Calculated properties

With r2SCAN, we obtain for K₂NiAs₂ [#63] (spin polarisation off) an average volume per atom of 27.4 Å³/atom. In the lab, K2NiAs2 (Cmcm) shows a volume of 26.32 Å³/atom (diffraction).
With r2SCAN, we obtain for NaEr(PO₄)F [#12] an average volume per atom of 11.7 Å³/atom. Measurements on it find a volume of 11.95 Å³/atom (diffraction).
Calculations on CuCl2 [Pca21] with r2SCAN+rVV10 yield an average volume per atom of 20.5 Å³/atom. In experiments on CuCl2 (C2/m), the volume is 21.92 Å³/atom (diffraction).
With r2SCAN+U, we obtain for CoCl₂ [#227] an average volume per atom of 21.5 Å³/atom. In the lab, CoCl2 (R-3m) shows a volume of 21.09 Å³/atom (diffraction).
Calculations on MgCoSi [#63] with r2SCAN yield an average volume per atom of 13.2 Å³/atom.
Calculations on K₅Co₈S₁₀ [#1] with r2SCAN yield an average volume per atom of 21.0 Å³/atom.
Calculations on Fe₂Al₃S₇ [#1] with r2SCAN+rVV10 yield an average volume per atom of 20.9 Å³/atom.
Calculations on CoO2H [Pnnm] with PBE yield an average volume per atom of 7.0 Å³/atom. As measured, CoO2H (P63/mmc) has a volume of 7.77 Å³/atom (diffraction).
Calculations on Pr₂MgReO₆ [#14] with r2SCAN yield an average volume per atom of 12.5 Å³/atom.
With PBE, we obtain for Cs₃BO₃ [#12] (spin polarisation off) an average volume per atom of 25.4 Å³/atom.
With PBE, we obtain for ScS [#194] an average volume per atom of 18.1 Å³/atom. Measurements on ScS (Fm-3m) find a volume of 17.23 Å³/atom (diffraction).
With r2SCAN+U, we obtain for K2CrSnF6 [I4/mmm] an average volume per atom of 17.3 Å³/atom.
Calculations on BaFeTeO₆ [#20] with r2SCAN+U yield an average volume per atom of 14.9 Å³/atom.
Calculations on Ba4Co2O3(PO4)2 [R-3m] with r2SCAN+U yield an average volume per atom of 14.5 Å³/atom.
Calculations on Be₃BN₃ [#161] with r2SCAN yield an average volume per atom of 7.7 Å³/atom.
With r2SCAN, we obtain for TaTe [R3m] an average volume per atom of 25.4 Å³/atom.